Simulation summary

[r2SCAN] MoGa (#63): ρ = 9.160 g/cm3, mean nearest-neighbour distance = 2.583 Å, a-axis length = 2.733 Å, lattice parameter b = 10.04 Å, unit-cell edge length c = 4.378 Å, ⟨d⟩ from the Mo site to its 11 NNs = 2.798 Å
[PET-OMAD-S (machine-learned potential)] Pb6CdSe7 (I4/mmm): frequency of the lowest Γ-point optical mode (negative values denote imaginary frequencies) = -46.05 cm^-1
[HSE06] BeMn3Te4 (#8): calculated bandgap = 2.71 eV
[PBEsol] Li2NiO2 (P-3m1): volume = 8.2 Å³ per atom [experimental value: Li2NiO2 (Immm): volume = 9.39 Å³/atom (diffraction)]
[PET-MAD-S 1.6 (machine-learned potential)] BaCaIn2Al2Te8 (#89), under biaxial strain of -3% in the (001) plane: energy relative to the unstrained structure = 10.95 meV/atom, mean in-plane normal stress in the tension-positive convention = -1.726 GPa
[r2SCAN] In5As3O3 (#25): heat of formation = -0.77 eV/atom
[WC] CrB-type YSi, uniaxial strain ∥ [010]: -4.5%: density of states within about 0.2 eV of the Fermi energy = 0.520 states/eV per atom, average electron speed at the Fermi level = 4.402 10⁵ m/s, energy relative to the unstrained structure = 30.71 meV/atom, σ (uniaxial, tension positive) = -10.52 GPa
[r2SCAN] Be4SO3 (#38), under biaxial strain of +1% in the (001) plane: calculated bandgap = 3.59 eV
[SevenNet-l3i5+D3(BJ) (machine-learned potential)] Hf2TeSeS8 (P-1): modulus of rigidity (Hill average) = 22.21 GPa, E_VRH = 57.00 GPa, ω_max(Γ) of the simulation cell = 330.7 cm^-1, Hill-averaged Poisson ratio = 0.283
[PBEsol] monteponite (CdO), under biaxial strain of +1.6% in the (001) plane: frequency of the lowest Γ-point optical mode (negative values denote imaginary frequencies) = 214.1 cm^-1
[optB88-vdW] LuScIn4S8 (#12) (remark: doubtful: it includes the strain energy of another functional's geometry): heat of formation = -1.16 eV/atom
[HISS] Ca4ZnHg3As4 (#1): electron effective mass = 0.23 m₀
[HSE06] L12 Pt3Ag (Pm-3m), +1.6% biaxial strain in the (001) plane: volume = 15.7 Å³ per atom [experimental value: unstrained Pt3Ag (Pm-3m): volume = 14.83 Å³/atom (diffraction)]
[rVV10] Si5GeP6 (Cm): bulk elastic modulus = 43 GPa
[PBEsol] CaF2 (#136) (remark: without LO-TO splitting): maximum zone-center phonon frequency (no LO-TO splitting) = 429 cm^-1 [experimental value: CaF2 (fluorite, Fm-3m): highest zone-centre phonon = 320 cm⁻¹ (Raman spectroscopy)]
[HSE06] AlB2 (#191), uniaxial strain ∥ [11-20]: -1.2% (remark: without LO-TO splitting): maximum zone-center phonon frequency (no LO-TO splitting) = 1043 cm^-1 [experimental value: unstrained AlB2 (hexagonal AlB2-type, P6/mmm): highest zone-centre phonon = 980 cm⁻¹ (Raman scattering)]